DFT results

With HISS, we obtain for a hexagonal YPd2Sn(10-10) slab [P63/mmc] (3.9 Å film) (remark: doubtful) a density of states within about 0.2 eV of the Fermi level of 0.330 states/eV per atom.
Calculations on Hf2TiSe4Te2 [C2/m] with r2SCAN+D3(BJ) yield a lattice constant a of 14.69 Å, a lattice constant b of 3.749 Å, a lattice constant c of 8.993 Å, a density of 6.862 g/cm³, a mean distance to the nearest neighbour of 2.657 Å and a β of the conventional cell of 107.5 °.
With HSE06, we obtain for a tetragonal Ni5Zn2As(100) slab [I4/mmm] (3.6 Å film) a work function of 4.63 eV.
As measured, undoped SnC2N2S2 (P-1) has an optical gap of 3.37 eV (powder, diffuse reflectance). Calculations on chlorine incorporated on the sulfur sublattice (ClS) (site 1 of 2) in triclinic SnC2N2S2 [P-1] (1 in 8) with HLE16 yield a calculated widest gap near the Fermi level of 1.654 eV and a calculated gap between filled and empty levels of 1.450 eV.
Calculations on an orthorhombic Hf3TiIn(110) slab [Cmcm] (8.1 Å film) with vdW-DF3-opt2 yield a density of states within about 0.2 eV of the Fermi level of 1.460 states/eV per atom.
With rev-vdW-DF2, we obtain for trigonal Hf6CN [P-31c] a density of states within about 0.4 eV of the Fermi level of 0.751 states/eV per atom.
Calculations on a neutral oxygen interstitial defect (O_i) in hexagonal NbFeB4 [P6/mmm] (24-atom cell) with r2SCAN+rVV10 yield a density of states within about 0.4 eV of the Fermi level of 0.328 states/eV per atom.
Calculations on an ultrathin sheet of rhombohedral HfZrSnS6 [R3] (1 layer) with TASK yield an ionization potential of 7.11 eV.